Computed values

Within DFT (PBEsol), the (11-20) facet of cadmium germanium phosphide (CdGeP2) (space group R3m) (4.0 Å slab) is found to have a VBM depth below vacuum of 5.64 eV.

Within PBE+D3(BJ), ordered Sn0.5Si0.5S2 (space group P-4m2) is found to have a computed VBM–CBM gap of 1.22 eV.

Within DFT (PBEsol), the (001) facet of niobium nitride (Nb4N5) (space group I4/m) (4.3 Å slab) is found to have a work function of 3.49 eV.

A thin film exposing the (0001) face of gallium oxide (Ga2O3) (around 9 angstroms thick, outermost gallium swapped out for yttrium) was studied in DFT (PBEsol), where its VBM depth below vacuum equals 2.53 eV.

Within DFT (PBE), NaPd3 intermetallic (space group I4/mmm) is found to have a computed VBM–CBM gap of 0.00 eV.

copper gallium sulfide (CuGaS2) (space group Cm) (with -1% equibiaxial strain applied parallel to (10-10)) was studied in DFT (PBE), where its density of states within about 0.4 eV of the Fermi energy equals 0.171 states/eV per atom.

A neutral Ba vacancy in Ba2TaZrO6 (space group P4/mmm) (30-atom cell) was studied in optB88-vdW, where its density of states within about 0.4 eV of the Fermi energy equals 0.094 states/eV per atom.

Within DFT (PBE), a neutral Se-on-Mo antisite defect (SeMo) (next to 6 Se) in W2Mo2Se7Te (space group P3m1) (cell size N_atoms = 36) is found to have a computed gap between the highest occupied and lowest unoccupied levels of 0.000 eV.

Within DFT (PBE), the (100) ordered Mg0.5Zn0.5O surface (space group Cmmm) (15.5 Å slab) is found to have a work function of 5.30 eV.

N substituting for Se in wurtzite ZnSe (space group P63mc) (1 in 18) was studied in DFT (PBEsol), where its ΔE_sub equals 2.50 eV.

Within DFT (PBEsol), Sn3SiGe (space group Pm) is found to have an enthalpy of mixing ΔH_mix from the Cm end members Sn3Ge2 and Sn3Si2 of 2.577 meV atom⁻¹.

1T-hafnium disulfide was studied in PET-OMAD-S+D3(BJ) (machine-learned potential), where its atomic volume equals 20.3 Å³ per atom.

Within SevenNet-l3i5 (machine-learned potential), a neutral Ge vacancy (next to 4 Ge) in SiGe (space group P-3m1) (under -1.2% of biaxial strain in the (0001) plane, 32-atom cell, Si-rich) is found to have a ΔEf of 1.02 eV.

Within TPSS, CaF2-type cobalt disilicide is found to have a density of states within about 0.4 eV of the Fermi energy of 0.346 states/eV per atom.

Within DFT (PBE), Sr2InSbN4 (space group C2/m) is found to have an atomic volume of 14.9 Å³ per atom.

Within DFT (PBE), the (010) facet of Ta2WMo2 intermetallic (space group Cm) (4.5 Å slab) is found to have a density of states within about 0.2 eV of the Fermi energy of 1.348 states/eV per atom.

A neutral Ga-on-Te antisite in Li3SrGaTe4 (space group P-43m) (36-atom cell, from the pure elements) was studied in DFT (PBEsol) (remark: doubtful: it includes the strain energy of another functional's geometry), where its ΔEf equals 2.22 eV.

the (001) ullmannite-type NiSbSe surface (12.1 Å slab) was studied in DFT (PBEsol), where its surface energy equals 0.64 J m⁻².

Within HSE06@PBE, an isolated sheet of LuTlAsCl (space group R3m) (thickness of 2 layers) is found to have a computed VBM–CBM gap of 1.85 eV.

Within WC, TeSe (space group P4/mmm) (remark: doubtful: it includes the strain energy of another functional's geometry) is found to have a ΔE_mix vs. Cmmm Te and Cmmm Se of 0.958 meV atom⁻¹.

Within EAM (force field), the (010) facet of WMo2 intermetallic (space group Cmmm) (13.2 Å slab) is found to have a surface energy of 2.46 J m⁻².

The (11-20) facet of titanium aluminide (TiAl) (space group P-6m2) (7.1 Å slab) was studied in DFT (PBEsol), where its mean NN distance equals 2.724 Å, its slab thickness between the outermost nuclei equals 5.503 Å and its min. internuclear distance equals 2.688 Å.

The (10-10) facet of gold iron telluride (AuFeTe2) (space group P-3m1) (10.7 Å slab) was studied in DFT (PBEsol) (remark: doubtful), where its surface energy equals 0.61 J m⁻².

Experiment gives Mn2V2O7 (alpha, triclinic, P-1) an ordered moment of 5.19 μB (single crystal, for Mn, 4 K, single-crystal neutron diffraction refinement). Within AM05, manganese pyrovanadate (Mn2V2O7) (space group C2/m) is found to have a maximum atom-resolved spin moment of 4.211 μ_B.

Within HSE06@PBE, magnesium cadmium mercury telluride (Mg2Cd3HgTe6) (space group C2) is found to have a computed VBM–CBM gap of 1.57 eV.

copper tin oxide (CuSnO2) (space group P4mm) was studied in rev-vdW-DF2 (remark: doubtful), where its density of states within about 0.2 eV of the Fermi energy equals 0.362 states/eV per atom.

Within DFT (PBE), the (11-20) surface of GaAlO3 (space group R3c) (7.3 Å film) (remark: doubtful: it includes the strain energy of another functional's geometry) is found to have a surface energy of 1.56 J m⁻².

calcium iridium oxide (Ca2Ir3O8) (space group R-3m) was studied in optB86b-vdW (remark: doubtful: it includes the strain energy of another functional's geometry), where its formation energy per atom equals -1.63 eV atom⁻¹.

As measured, bulk CdSe (zincblende, F-43m) has a band gap of 1.67 eV. Within MS2, the (110) zinc-blende cadmium selenide surface (space group F-43m) (4.4 Å slab) is found to have a computed minimum direct band gap of 2.136 eV.

Within PBE0, K2Na2OICl (space group I4mm) is found to have a computed VBM–CBM gap of 3.37 eV.

magnesium zinc oxide (MgZn5O6) (space group P3m1) was studied in DFT (r2SCAN), where its computed largest eigenvalue gap in the neighborhood of the Fermi level equals 1.482 eV and its computed gap between the highest occupied and lowest unoccupied levels equals 1.482 eV.

Within MACE-MPA-0 (machine-learned potential), the (11-20) ordered AlP0.5Sb0.5 surface (space group R3m) (8.2 Å slab) is found to have a surface energy of 0.51 J m⁻².